Calculated properties

Ge1 Se2 Sn2 Te4, ultrathin sheet; r2SCAN+D3(BJ); electronic DOS in a window of about ±0.4 eV centered on the Fermi energy: 0.354 states/eV per atom; alloy formation energy referenced to the corresponding Sn$_2$GeSe$_6$ and Sn$_2$GeTe$_6$ sheets: 5.320 meV/atom
Fe1 Mn1 Ni4 Pt2 in P$\bar{4}$m2; DFT (PBE); electronic DOS in a window of about ±0.4 eV centered on the Fermi energy: 0.827 states/eV per atom; spin polarisation of the electronic states near the Fermi level: -23.93 %; maximum local spin moment: 3.553 Bohr magnetons; E$_{mix}$ (ref. MnFeNi$_6$ and MnFePt$_6$, both P4/mmm): -42.58 meV/atom
Mo2 P4 Ta1 W1 in Pmm2; DFT (PBEsol); electronic DOS in a window of about ±0.4 eV centered on the Fermi energy: 0.371 states/eV per atom
Cu2NF in P-4m2, C substituting for N, 12.5% C; DFT (PBEsol); electronic DOS in a window of about ±0.4 eV centered on the Fermi energy: 0.339 states/eV per atom
B12 Sc1 in Fm$\bar{3}$m; PW91 (remark: doubtful); electronic DOS in a window of about ±0.4 eV centered on the Fermi energy: 0.080 states/eV per atom
C1 Ge5 in P3m1, neutral He at an interstitial site (He$_{\mathrm{i}}$), calculated in a cell of 24 atoms; DFT-LDA; electronic DOS in a window of about ±0.4 eV centered on the Fermi energy: 0.114 states/eV per atom
Nb2 S7 Se1 W2 in Pm, neutral S monovacancy (VS) (site 7 of 7), calculated in a cell of 24 atoms; GFN1-xTB (tight binding); electronic DOS in a window of about ±0.4 eV centered on the Fermi energy: 0.481 states/eV per atom
Se2 V1, ultrathin sheet; WC; electronic DOS in a window of about ±0.4 eV centered on the Fermi energy: 0.619 states/eV per atom
Nb1 Sb2 Ta5 in P$\bar{4}$m2; LAK; electronic DOS in a window of about ±0.4 eV centered on the Fermi energy: 0.419 states/eV per atom; E$_{mix}$ (ref. Nb$_3$Sb and Ta$_3$Sb, both Pm$\bar{3}$n): 1.519 meV/atom
Ag1 Al4 Ni2 Ru1 in R$\bar{3}$m, Si substituting for Al (SiAl) (next to 1 Ag, 6 Al, 4 Ni and 3 Ru), 25% Si doping; r2SCAN meta-GGA; electronic DOS in a window of about ±0.4 eV centered on the Fermi energy: 0.320 states/eV per atom
Ir1 Zr2 in I4/mcm; r2SCAN meta-GGA; electronic DOS in a window of about ±0.4 eV centered on the Fermi energy: 0.979 states/eV per atom
Se4 Ti3 in P6$_3$/m, Te substituting for Se (TeSe) (4-fold site), substituted fraction x = 1/16; GFN1-xTB (tight binding) (remark: doubtful: it relaxed to a cell whose proportions differ from the given one's by over 8%); electronic DOS in a window of about ±0.4 eV centered on the Fermi energy: 2.354 states/eV per atom
fluorite-type NbH2 in Fm-3m; TPSS; electronic DOS in a window of about ±0.4 eV centered on the Fermi energy: 0.375 states/eV per atom
Mo1 S4 Ti1 in P$\bar{6}$m2, neutral H at an interstitial site (H$_{\mathrm{i}}$), calculated in a cell of 24 atoms; r2SCAN+D3(BJ); electronic DOS in a window of about ±0.4 eV centered on the Fermi energy: 0.216 states/eV per atom
GeSi9C2 in P1, neutral C vacancy (site 1 of 2), 24-atom cell; r2SCAN meta-GGA; electronic DOS in a window of about ±0.4 eV centered on the Fermi energy: 0.124 states/eV per atom
C2 Nb1 Si1 in Cm, Sb substituting for Si (SbSi) (site 2 of 2), ε$_{biaxial}$ = +1.2%, strain plane (11$\bar{2}$0) in the ordered-cell basis, Sb doping level 25%; DFT (PBE); electronic DOS in a window of about ±0.4 eV centered on the Fermi energy: 0.323 states/eV per atom
C3 Ge2 Si4 Sn1 in Cm, neutral native Ge interstitial (Ge$_{\mathrm{i}}$), calculated in a cell of 30 atoms; DFT (PBE); electronic DOS in a window of about ±0.4 eV centered on the Fermi energy: 0.190 states/eV per atom
Hf3CN2 in C2/c, O substituting for N (site 1 of 2), 1 in 12; r2SCAN meta-GGA; electronic DOS in a window of about ±0.4 eV centered on the Fermi energy: 0.224 states/eV per atom
Ge1 Si1 Sn1 in P3m1; PBEsol+D3(BJ); electronic DOS in a window of about ±0.4 eV centered on the Fermi energy: 0.075 states/eV per atom
beta-LiAl in Fd-3m, Zn substituting for Al, 6.25% Zn; PW91 (remark: doubtful); electronic DOS in a window of about ±0.4 eV centered on the Fermi energy: 0.144 states/eV per atom
C1 N1 Nb2 in Pmm2; r2SCAN meta-GGA; electronic DOS in a window of about ±0.4 eV centered on the Fermi energy: 0.508 states/eV per atom
2H-BaCoO$_3$ in P6$_3$/mmc; LAK; electronic DOS in a window of about ±0.4 eV centered on the Fermi energy: 0.366 states/eV per atom; spin polarisation of the electronic states near the Fermi level: -95.66 %; maximum local spin moment: 0.808 Bohr magnetons; vs measured: ordered moment = 0.53 μB (hexagonal, chains of face-sharing CoO6 octahedra, for Co, neutron powder diffraction)
ZrTiTaN3 in P3m1, W substituting for Ta, 1 in 4; vdW-DF-C09; electronic DOS in a window of about ±0.4 eV centered on the Fermi energy: 0.363 states/eV per atom
Ag6InSn in P4/mmm; r2SCAN+SOC; electronic DOS in a window of about ±0.4 eV centered on the Fermi energy: 0.293 states/eV per atom
Cd1 Pb1 Te2 in R$\bar{3}$m; r2SCAN meta-GGA; electronic DOS in a window of about ±0.4 eV centered on the Fermi energy: 0.080 states/eV per atom
Co2 Cu1 in P$\bar{3}$m1, Ni substituting for Co (NiCo), substituted fraction x = 1/18; r2SCAN meta-GGA; electronic DOS in a window of about ±0.4 eV centered on the Fermi energy: 0.660 states/eV per atom; spin polarisation of the electronic states near the Fermi level: -59.16 %; cell spin magnetic moment: 30.78 Bohr magnetons; maximum local spin moment: 1.844 Bohr magnetons
Cd1 Ni1 S2 in P3m1; DFT-LDA (remark: doubtful: the average over energy may be far from the value at the Fermi level itself, and can even change the other way); electronic DOS in a window of about ±0.4 eV centered on the Fermi energy: 0.812 states/eV per atom; spin polarisation of the electronic states near the Fermi level: -25.28 %
S2 Sn1 Te2 Ti1 in P3m1, Bi substituting for Sn (BiSn), substituted fraction x = 1/4; PBE+D3(BJ); electronic DOS in a window of about ±0.4 eV centered on the Fermi energy: 0.485 states/eV per atom
Fe2HfO4 in Fd-3m; PW91; electronic DOS in a window of about ±0.4 eV centered on the Fermi energy: 0.567 states/eV per atom; spin polarisation of the electronic states near the Fermi level: -99.91 %; maximum local spin moment: 3.494 Bohr magnetons
Al2 Li1 Pd1 in Fm$\bar{3}$m; DFT (PBEsol); electronic DOS in a window of about ±0.4 eV centered on the Fermi energy: 0.214 states/eV per atom
hexagonal RhB; r2SCAN+rVV10; electronic DOS in a window of about ±0.4 eV centered on the Fermi energy: 0.124 states/eV per atom
Cu2 Ni1 in Immm, neutral C at an interstitial site (C$_{\mathrm{i}}$), calculated in a cell of 27 atoms; DFT (PBEsol) (remark: doubtful); electronic DOS in a window of about ±0.4 eV centered on the Fermi energy: 0.707 states/eV per atom